DFT-PBEsol predicts that CoGeNiSi in Pmc2_1 has a volume of 12.2 A^3/atom. SevenNet-l3i5 (machine-learned potential) predicts that Co2Mo3Si3 in Cmcm has a volume of 13.1 A^3/atom. DFT-PBEsol predicts that the (10-10) face of wurtzite SeZn in P6_3mc (t_film = 13.8 Å) has an ionization potential of 5.65 eV. In the lab, SeZn (F-43m) shows an ionisation energy of 6.82 eV (vacuum-cleaved surface). DFT-PBE predicts that a neutral zinc-on-aluminum antisite (ZnAl) in Al4MgO8Zn in F-43m (28-site supercell) has a calculated width of the largest electronic gap close to E_F of 3.618 eV and a calculated HOMO-LUMO energy gap ΔE_HL of 0.000 eV. PBE+D3(BJ) predicts that a 2D slab of NbPdSe6Ta in Cm (1L) has a cleavage energy of 0.54 J m-2. HSE06@PBE predicts that the (110) face of AlAsInSb in P222_1 (t_film = 13.1 Å) has an ionization potential of 5.17 eV. PBE+D3(BJ) predicts that As2Cl2VZr in Pm has a mean spacing of neighbouring layers of 6.019 Å. DFT-PBE predicts that AlHfN2F in P-6m2 has an a-axis lattice constant of 3.337 Å, a length of lattice vector c of 6.111 Å, a ρ_calc of 7.112 g cm⁻³, a mean nearest-neighbour distance of 1.945 Å and a shortest interatomic distance of 1.840 Å. DFT (LDA) predicts that AlCInTe in R3m has an electron effective mass of 0.10 m_0. DFT-r2SCAN predicts that the (101) surface of Th2Ga in I4/mcm (9.1 Å film) has an electronic DOS in a window of about ±0.2 eV centered on the Fermi energy of 1.061 states/eV per atom. PET-OMat-S (machine-learned potential) gives the (100) face of ScSi4Sr in I-4m2 (t_film = 6.3 Å) a γ_surf of 0.65 J m-2. TASK gives germanium-site gallium (GaGe) in GeSSe in Cc (25% Ga doping) a total spin moment m_s of the cell of 1 μ_B and a largest local spin magnetic moment μ_spin of 0.228 μ_B. SevenNet-l3i5 (machine-learned potential) gives CN2Ti3 in C2/m a volume of 9.8 A^3/atom. WC gives the (0001) face of dhcp Co (t_film = 13.9 Å) a calculated energy gap of 0.00 eV. Experimentally, bulk Co (A1, Fm-3m) has a band gap of 0 eV (metallic, no gap). DFT (LDA) gives a 2D slab of SSeZr in R3m (3-layer) (remark: doubtful) a CBM depth below vacuum of 5.88 eV. MACE-MPA-0 (machine-learned potential) gives the (010) face of C2LaNi in Amm2 (t_film = 4.6 Å) a γ_surf of 1.49 J m-2. r2SCAN+D3(BJ) gives a 2D slab of CdPbTe2 in R3m (1L) a ΔH_f of -0.21 eV atom⁻¹. DFT-PBEsol gives a 2D slab of Br5CdClTi (remark: doubtful: the cell and its end members may not have kept one structure) an E_mix (reference: CdTiCl6 and CdTiBr6 sheets of the same type) of -0.960 meV atom⁻¹. PBE+D4 predicts that antiperovskite BiCa3N in Pm-3m has a volume of 23.5 A^3/atom. In the lab, it shows a volume of 23.36 Å³/atom (diffraction). DFT-HSE06 gives Cu3NbS2Se2 in Cmm2 (remark: doubtful: it includes the strain energy of another functional's geometry) a mixing energy relative to Cu3NbS4 and Cu3NbSe4 in the P-43m structure of -2.437 meV atom⁻¹. r2SCAN+SOC predicts that the (100) face of Ag2CuSn in P2_1/m (t_film = 9.8 Å) has an electronic DOS in a window of about ±0.2 eV centered on the Fermi energy of 0.256 states/eV per atom. GLLB-SC predicts that hexagonal antiperovskite Ba3BiN has a calculated energy gap of 1.97 eV. DFT-PBEsol predicts that CoCuSi2 in Pmc2_1 has an a-axis lattice constant of 3.327 Å, a b of 5.646 Å and a length of lattice vector c of 5.178 Å. DFT-PBEsol predicts that In2Al3As5 in C2 has a ρ_calc of 4.582 g cm⁻³, a mean nearest-neighbour distance of 2.493 Å, a b of 5.840 Å, a length of lattice vector c of 9.215 Å, a conventional unit cell angle β of 134.9 degrees and a mean Al–neighbor distance (4 nearest neighbors) of 2.464 Å.